First-principles data

Formula; Space group; System; measured; Theory; Remark; Result
Mg2GeO4; #91; spin-paired calculation; Mg2GeO4 (Fd-3m): volume = 10.01 Å³/atom (diffraction); r2SCAN; -; volume per atom 10.3 Å3/atom
BiSc3Te2; R-3m; -; -; r2SCAN+D4, for the best-conducting or the mean polarisation; above a zero of ε1 at 1.26 eV that is too damped to count; lowest plasmon resonance energy (max-conductivity or avg. polarization) 16.25 eV
Cu2SrBaO4; #123; -; -; r2SCAN+U; -; formation enthalpy -1.92 eV per atom
Sn3Zr5N; #193; (0001) surface plane; -; r2SCAN; -; surface formation energy 1.55 J/m2